Calculated properties

| crystal | space group | method | volume [Å³/atom] | experiment |
|---|---|---|---|---|
| Ti3Zn2Al4 | C2/m | r2SCAN meta-GGA | 15 | - |
| Bi3Zr5 | #193 | r2SCAN meta-GGA | 24 | - |
| Ba2CaN4W | #59 | r2SCAN meta-GGA | 19 | Ba2CaN4W (Fddd): volume 18.27 Å³/atom (293 K, diffraction) |
| C13H22O3 | #4 | r²SCAN+rVV10 | 7 | - |
| AsAuBi2 | #160 | r²SCAN+rVV10 | 26 | - |
| Sr3Ag2Bi3 | Cmcm | r²SCAN+rVV10 | 31 | - |
| Au2Ba8NiPd | #10 | r2SCAN meta-GGA | 46 | - |
| Dy2Al | Pnma | r2SCAN meta-GGA | 26 | - |
| C4PdTi6 | #63 | r2SCAN meta-GGA | 12 | - |
| MoO3Ra | #123 | r²SCAN+U | 14 | - |
| Ag3IrSc4 | #123 | r2SCAN meta-GGA | 19 | - |
| CuS3SmSr | #62 | r2SCAN meta-GGA | 23 | volume 22.40 Å³/atom (298 K, diffraction) |
| Ba4Cu3Ga | #25 | r2SCAN meta-GGA | 32 | - |
| NpRa2S6 | #137 | r²SCAN+rVV10 | 27 | - |
| V2CrSi6 | C222 | r2SCAN meta-GGA | 12 | - |
| Ac3Nb2N5S2 | I4/mmm | r2SCAN meta-GGA | 17 | - |